| Compound | Space group | System | experiment | Functional | Remark | Result |
|---|---|---|---|---|---|---|
| MoSe$_2$(0001) [P6$_3$/mmc] with a NaBiO$_3$(0001) [R-3] overlayer | - | - | - | r2SCAN+rVV10 with HSE06 band edges | - | valence offset (film less substrate) -2.25 eV; conduction offset (film less substrate) -1.02 eV |
| Fm-3m Au(111) on Imma MgB7(011), fit 3 | - | - | - | r2SCAN+rVV10 | - | shortest distance across 2.17 Å; interface dipole 0.0150 eV |
| film of AlSb(110) [F-43m] on Sr$_3$BiN(110) [Pm-3m] | - | - | - | r2SCAN+rVV10 | - | work of separation 0.762 J/m²; shortest distance across 2.08 Å; interface dipole 2.62 eV |
| F-43m BeTe(100) on Fm-3m NaCl(100) | - | - | - | r2SCAN+rVV10 | - | work of separation 0.507 J/m²; shortest distance across 2.12 Å; interface dipole 3.10 eV |
| CoSi2 on Ge(111) | - | - | - | r²SCAN | - | interface energy 0.677 J/m² |
| SnO$_2$(100) [P4$_2$/mnm] with a GaAs(110) [F-43m] overlayer | - | - | - | r2SCAN+rVV10 with HSE06 band edges | - | valence offset (film less substrate) 3.20 eV; conduction offset (film less substrate) 1.65 eV |
| I4/m Ti5Se4(110) on P-4m2 AlInAs2(100) [zincblende (110)] | - | - | - | r2SCAN+rVV10 with HSE06 band edges | this method failed a lab check: a barrier's change between two metals on one substrate | electron barrier 0.669 eV; hole barrier 0.729 eV |
| ReB2-type B$_2$Mn | P6$_3$/mmc | nonmagnetic calculation | B2Mn (P6/mmm): volume 7.93 Å³/atom (diffraction) | r²SCAN | - | volume 7.6 Å³/atom |
| CdCN$_2$(01-12) [R-3m] with a C(100) [Fd-3m] overlayer | - | - | - | r2SCAN+rVV10 with HSE06 band edges | - | valence offset (film less substrate) -0.264 eV; conduction offset (film less substrate) 1.44 eV |
| Pmn21 AgCu2PS4(010) on I-42d CuAlS2(101) | - | - | - | r2SCAN+rVV10 | - | work of separation 0.507 J/m²; shortest distance across 2.23 Å; interface dipole -0.232 eV |
| NiGe–AlP(001) interface | - | - | - | r2SCAN with HSE06 band edges | this method failed a lab check: a barrier's change between two contacts on one III–V crystal; this method failed a lab check: a barrier's change between two nitrides or other such compounds on Si or Ge | electron barrier 0.779 eV; hole barrier 1.48 eV |
| R-3c Ni3C(01-12) on P41212 TeO2(101) | - | - | - | r2SCAN+rVV10 with HSE06 band edges | this method failed a lab check: a barrier's change between two metals on one substrate | electron barrier 2.13 eV; hole barrier 2.00 eV |
| GaP(110) [F-43m] with a Cu$_2$HgGeS$_4$(001) [I-42m] overlayer, lattice match 2 | - | - | - | r2SCAN+rVV10 with HSE06 band edges | - | valence offset (film less substrate) 0.851 eV; conduction offset (film less substrate) -0.279 eV |
| Re–BP(110) interface | - | - | - | r²SCAN | - | interface energy 1.86 J/m² |
| Fm-3m Ag(111) on P-3m1 CaMg2As2(0001) | - | - | - | r2SCAN+rVV10 | - | shortest distance across 2.65 Å; interface dipole 1.24 eV |
| Pm-3m BaNbO3(110) on Pnnm CaBr2(010) | - | - | - | r2SCAN+rVV10 | - | shortest distance across 2.15 Å; interface dipole -0.735 eV |
| monolayer PtTe2 on Ti(0001) | - | - | - | r2SCAN+rVV10 with HSE06 band edges | the sheet didn't stay whole; this method failed a lab check: a barrier's change between two contacts, against spectra | electron barrier 1.04 eV; hole barrier -0.389 eV |
| film of AlGaN$_2$(100) [Pmc2$_1$] [wurtzite (11-20)] on HfO$_2$(010) [Pbca] | - | - | - | r2SCAN+rVV10 | - | work of separation 4.85 J/m²; shortest distance across 1.76 Å; interface dipole -0.802 eV |
| R-3 CaSnO3(10-14) on F-43m ZnSe(110) | - | - | - | r2SCAN+rVV10 with HSE06 band edges | - | valence offset (film less substrate) -2.19 eV; conduction offset (film less substrate) 0.272 eV |
| film of Nb$_2$Se(100) [C2/m] on BaSnO$_3$(110) [Pm-3m] | - | - | - | r2SCAN+rVV10 | - | shortest distance across 1.98 Å; interface dipole -0.255 eV |
| film of PdCoO$_2$(0001) [R-3m] on CaO(100) [Fm-3m] | - | - | - | r2SCAN+rVV10 | - | shortest distance across 2.22 Å; interface dipole 2.61 eV |
| LuCoC2 | Amm2 | - | - | r2SCAN+rVV10 | - | formation energy -0.40 eV/atom |
| vertical phosphorene/PbI$_2$ heterostructure of monolayers | - | - | - | r2SCAN+rVV10 with HSE06 band edges | - | electron barrier from the lower sheet into the upper 0.417 eV |
| film of NbAs$_2$(20-1) [C2/m] on MgGeAs$_2$(110) [I-42d] | - | - | - | r2SCAN+rVV10 | - | shortest distance across 2.50 Å; interface dipole 0.477 eV |